Calculated properties

cubic NiAg7Al8 (space group #221) by GAM => E_form 0.09 eV/atom
monoclinic La2Co2PbGe3Si2 (space group #5) by DFT-HSE06 => E_form -0.42 eV/atom
monoclinic Be2HgZnS4 (space group #8) by MACE-MPA-0 (machine-learned potential) => E_form -0.66 eV/atom
tetragonal BaRh2Ge2 (space group #139) by DFT (LDA) (remark: doubtful: it includes the strain energy of another functional's geometry) => E_form -0.76 eV/atom
trigonal MgBeZnTe3 (space group #156) by DFT-HSE06 => E_form -0.66 eV/atom
cubic V3Al2C (space group #213) by PET-OMAD-S (machine-learned potential) => E_form -0.42 eV/atom
orthorhombic Sn2S3Te (space group #26), freestanding sheet, 1 layer thick by r2SCAN+D3(BJ) => E_form -0.37 eV/atom
triclinic ZrSn3Se6Te2 (space group #1) by rev-vdW-DF2 (remark: doubtful: the cells may differ in a second way, such as a distortion that only some of them made, so their differences needn't come from the stated change) => E_form -0.47 eV/atom
chalcopyrite copper indium disulfide by r2SCAN+SOC => E_form -0.66 eV/atom [experimental value: formation enthalpy -222 kJ/mol (give or take 0.034, from 902 to 1,110 K, by Knudsen-cell mass spectrometry)]
Ca2PN3 (space group Cmce) by DFT-r2SCAN => E_form -1.33 eV/atom
tetragonal Hf5Fe4Al (space group #123) by DFT-r2SCAN (remark: doubtful) => E_form -0.17 eV/atom
orthorhombic Y3GaO (space group #63) by r2SCAN+rVV10 => E_form -1.63 eV/atom
tetragonal YRh2Zn2 (space group #127) by r2SCAN+D3(BJ) => E_form -0.58 eV/atom
monoclinic Sn2Si4GeC (space group #6) by DFT-r2SCAN => E_form 0.32 eV/atom
rhombohedral InAl3PAs3 (space group #160) by DFT (LDA) (remark: doubtful: it includes the strain energy of another functional's geometry) => E_form -0.41 eV/atom
tetragonal Nb4Fe2NiPtSn4 (space group #82) by r2SCAN+rVV10 => E_form -0.31 eV/atom
tetragonal Sr4ZnCdGe4O2S12 (space group #81) by DFT-PBEsol => E_form -1.28 eV/atom
rhombohedral Ga2SeS (space group #160), freestanding sheet, 1 layer thick by r2SCAN+D3(BJ) => E_form -0.69 eV/atom
monoclinic TiTaSe4 (space group #12) by DFT-PBEsol => E_form -0.74 eV/atom
monoclinic Au4Ag5In (space group #12) by SG4 (remark: doubtful: it includes the strain energy of another functional's geometry) => E_form -0.08 eV/atom
cubic Cu2P (space group #225) by TM (remark: doubtful: it includes the strain energy of another functional's geometry) => E_form -0.05 eV/atom
rhombohedral Y2Pt6Si (space group #166) by PET-OMAD-S (machine-learned potential) => E_form -1.09 eV/atom
Ga4Al3N7 (space group R3m) by r2SCAN+rVV10 (remark: doubtful: it includes the strain energy of another functional's geometry) => E_form -1.15 eV/atom
monoclinic Co4Ag4Cu3Ru (space group #8) by MACE-MPA-0 (machine-learned potential) => E_form 0.34 eV/atom
rhombohedral CuO2Br (space group #166) by DFT-r2SCAN (remark: doubtful: it includes the strain energy of another functional's geometry) => E_form -0.29 eV/atom
IrRhP4 (space group Pc) by SevenNet-l3i5 (machine-learned potential) => E_form -0.71 eV/atom
tetragonal BaMg2Sn2 (space group #129) by DFT-PBEsol => E_form -0.54 eV/atom
rhombohedral Ba3Lu4O9 (space group #155) by SevenNet-l3i5 (machine-learned potential) => E_form -3.27 eV/atom
orthorhombic SrCu2O3 (space group #59) by SevenNet-0 (machine-learned potential) => E_form -1.36 eV/atom
Ta2NbN3 (space group Amm2) by DFT-r2SCAN => E_form -1.36 eV/atom
monoclinic TiSbP3 (space group #6) by DFT-PBEsol => E_form -0.28 eV/atom
Nb2Ru6B (space group Fm-3m) by DFT-r2SCAN => E_form -0.33 eV/atom